DFT results

Compound	Space group	System	Functional	Remark	Result	lab value
Ba	Cmcm	-	GGA-PBEsol	-	D(E) averaged from about 0.2 eV below to about 0.2 eV above E<sub>F</sub> 1.418 states/eV per atom; ⟨v<sub>F</sub>⟩ 2.980 10⁵ m/s	-
hexagonal CdYZn<sub>4</sub>	P6/mmm, No. 191	-	r²SCAN	-	heat of formation -0.28 eV atom⁻¹	-
triclinic Bi<sub>3</sub>AsO<sub>4</sub>F<sub>4</sub>	P1, No. 1	-	SevenNet-0+D3(BJ) (machine-learned potential)	-	min. optical phonon freq. at Γ (imag. as negative) 53.51 cm-1	-
BeZn2STeSe	C2	-	r²SCAN	-	cell volume per atom 21.5 Å³/atom	-
monoclinic Ti<sub>3</sub>S<sub>4</sub>Se<sub>2</sub>	Cm, No. 8	-	r2SCAN+rVV10	-	density ρ 3.916 g/cc; average nearest-neighbor distance 2.437 Å; unit-cell parameter a 13.20 Å; unit-cell edge length b 3.452 Å; unit cell dimension c 8.394 Å; conventional unit-cell parameter β 107.6 deg	-
orthorhombic AlO	Immm, No. 71	-	HSE	-	theoretical bandgap energy 2.89 eV	-
monoclinic ordered GeS<sub>1.5</sub>Se<sub>0.5</sub>	Pm, No. 6	+1% equibiaxial strain in (100)	rVV10	without LO-TO splitting	highest optical phonon frequency at Γ 336 cm-1	-
tetragonal Ag<sub>2</sub>CuSiTe<sub>4</sub>	I-42m, No. 121	+3% strain along [001], no Poisson relaxation	r2SCAN-L	-	D(E) averaged from about 0.2 eV below to about 0.2 eV above E<sub>F</sub> 0.528 states/eV per atom	-
tetragonal CaY<sub>2</sub>Au<sub>3</sub>	P4/mmm, No. 123	-	r²SCAN	-	phonon-limited in-plane resistivity ρ<sub>ab</sub> at room temperature 18.63 micro-ohm cm; phonon-induced electrical resistivity in the c direction at room temperature 27.36 micro-ohm cm; EPC constant λ 0.444; conduction-electron mean free path at room temperature 6.346 nm	-
trigonal BeCd<sub>2</sub>Se<sub>3</sub>	P3m1, No. 156	-	PET-OMat-S (machine-learned potential)	-	min. optical phonon freq. at Γ (imag. as negative) 24.66 cm-1	-
tetragonal Ta<sub>2</sub>Pd	I4/mcm, No. 140	-	HSE	-	theoretical bandgap energy 0.00 eV	-
MnAsS4	C2/m	-	r²SCAN	-	magnetization M 0.38 μB/atom	-
rhombohedral BiAlO<sub>3</sub>	-	-	HSE	-	theoretical bandgap energy 4.12 eV	-
rhombohedral LiSbTe<sub>2</sub>	R-3m, No. 166	-	r²SCAN	-	directionally averaged hole effective mass (harmonic mean) 0.515 m_0	-
Ca2NiP	Amm2	-	HSE12s	-	D(E) averaged from about 0.2 eV below to about 0.2 eV above E<sub>F</sub> 0.518 states/eV per atom; ⟨v<sub>F</sub>⟩ 3.390 10⁵ m/s	-
orthorhombic Sc<sub>2</sub>Ru<sub>2</sub>Al	Immm, No. 71	-	GGA-PBEsol	-	theoretical bandgap energy 0.00 eV	-
V2TiSiC4	P3m1	+2.25% uniaxial strain along [0001], other dimensions held	HSE	without LO-TO splitting	highest optical phonon frequency at Γ 738 cm-1	-
MoP	P-6m2	-1.5% biaxial strain in the (11-20) plane	GGA-PBEsol	-	cell volume per atom 13.9 Å³/atom	unstrained MoP (P-6m2): volume = 14.35 Å³/atom (diffraction)
Sr2InTaO6	Fm-3m	-	GGA-PBEsol	-	cell volume per atom 13.6 Å³/atom	volume = 13.84 Å³/atom (diffraction)
orthorhombic ordered In<sub>0.25</sub>Al<sub>0.75</sub>N	Amm2, No. 38	uniaxial [100] strain of -1.6%	PBEsol on HSE06 bands+SOC	-	isotropically averaged electron mobility μ<sub>e</sub> at room temperature 1002 cm²/(V s); μ<sub>n</sub> (∥ stress, 300 K) 880.2 cm²/(V s); average electron mobility perpendicular to the stress at room temperature 1063 cm²/(V s); μ<sub>h</sub> (300 K, directional average) 75.78 cm²/(V s); hole mobility along the stress direction at room temperature 173.1 cm²/(V s); average μ<sub>h</sub> normal to the stress axis at room temperature 27.13 cm²/(V s)	-
Na2PbGeS4	I-42m	-	HSE	-	heat of formation -0.81 eV atom⁻¹	-
tetragonal V<sub>3</sub>Mo<sub>2</sub>	I4/mmm, No. 139	-	PET-OMAD-S (machine-learned potential)	-	arithmetic mean of the Voigt and Reuss shear moduli 39.21 GPa; Hill Young's modulus E<sub>H</sub> 110.5 GPa; elastic modulus C<sub>11</sub> 309.7 GPa; elastic modulus C<sub>12</sub> 145.1 GPa; elastic modulus C<sub>13</sub> 149.0 GPa; elastic modulus C<sub>33</sub> 311.9 GPa	-
HfZrSe3Te	P3m1	+2% biaxial strain in the (0001) plane	rev-vdW-DF2	-	cell volume per atom 27.4 Å³/atom	-
cubic Ca<sub>2</sub>TiGeO<sub>6</sub>	Fm-3m, No. 225	-	LDA	-	cell volume per atom 10.7 Å³/atom	-